Computed values

formula	space group	system	functional	result	measured
Fe4PtNi	#65	-	PBEsol	lattice parameter a 3.548 Å; b-axis lattice constant 11.23 Å; c 3.573 Å; crystallographic density D_x 11.13 g/cc; mean nearest-neighbor separation 2.518 Å	-
SnGe2Si5	Pmm2	-3.6% biaxial strain in the (100) plane	r²SCAN	lattice parameter a 4.068 Å; b-axis lattice constant 3.839 Å; c 10.89 Å; crystallographic density D_x 3.947 g/cc; mean nearest-neighbor separation 2.373 Å; min. Ge–1NN distance 2.359 Å	-
PdAu4Sn	C2/m	+0.75% biaxial strain in the (010) plane	r²SCAN	lattice parameter a 9.702 Å; b-axis lattice constant 4.136 Å; c 5.704 Å; crystallographic density D_x 15.65 g/cc; mean nearest-neighbor separation 2.819 Å; min. Pd–1NN distance 2.852 Å	-
AlGaNP	P1	+2.25% uniaxial strain along [100]	r²SCAN	lattice parameter a 6.163 Å; b-axis lattice constant 6.034 Å; c 6.163 Å; crystallographic density D_x 3.808 g/cc; mean nearest-neighbor separation 2.051 Å; min. P–1NN distance 2.250 Å	-
ordered Mg0.25Cd0.75S0.5Se0.5	#160	at 3 GPa	r²SCAN	lattice parameter a 4.136 Å; c 40.74 Å; crystallographic density D_x 4.818 g/cc; mean nearest-neighbor separation 2.521 Å; min. S–1NN distance 2.473 Å; maximum distance from S to its first-shell neighbors 2.521 Å	-
ordered In0.75Al0.25As0.5Sb0.5	#156	at 6 GPa	r²SCAN	lattice parameter a 4.244 Å; c 14.12 Å; crystallographic density D_x 5.765 g/cc; mean nearest-neighbor separation 2.573 Å; min. As–1NN distance 2.409 Å; maximum distance from As to its first-shell neighbors 2.593 Å	-
Sr2NiCuP2	#38	-	r²SCAN	lattice parameter a 8.816 Å; b-axis lattice constant 3.992 Å; c 6.904 Å; crystallographic density D_x 4.912 g/cc; mean nearest-neighbor separation 2.587 Å; average distance d_avg from Ni to the 3 nearest atoms 2.303 Å	-
Cu2Sb-type manganese aluminum germanide	-	biaxial ε_∥ = -2%, (110) plane	r²SCAN	lattice parameter a 3.838 Å; c 5.858 Å; crystallographic density D_x 5.951 g/cc; mean nearest-neighbor separation 2.482 Å; min. Al–1NN distance 2.458 Å; maximum distance from Al to its first-shell neighbors 2.755 Å	unstrained MnAlGe (P4/nmm): a = 3.914, c = 5.933 Å (diffraction); unstrained MnAlGe (tetragonal, P4/nmm): density = 5.65 g/cm³
tritin tetraoxide (Sn3O4)	#14	biaxial ε_∥ = +1.2%, (100) plane	r2SCAN+rVV10	lattice parameter a 8.087 Å; b-axis lattice constant 4.904 Å; c 5.818 Å; crystallographic density D_x 6.070 g/cc; mean nearest-neighbor separation 2.072 Å; min. O–1NN distance 2.067 Å	-
HgGaAlS3Se	#1	-	r²SCAN	lattice parameter a 5.621 Å; b-axis lattice constant 5.681 Å; c 6.479 Å; crystallographic density D_x 4.744 g/cc; mean nearest-neighbor separation 2.329 Å; average distance d_avg from S to the 3 nearest atoms 2.377 Å	-
Ga7P3As2Sb2	#160	-	r²SCAN	lattice parameter a 4.037 Å; c 69.36 Å; crystallographic density D_x 4.959 g/cc; mean nearest-neighbor separation 2.434 Å	-
Na2La4Ta2S11O	#1	at 3 GPa	r²SCAN	lattice parameter a 6.361 Å; b-axis lattice constant 7.156 Å; c 9.488 Å; crystallographic density D_x 5.122 g/cc; mean nearest-neighbor separation 2.463 Å; min. La–1NN distance 2.503 Å	-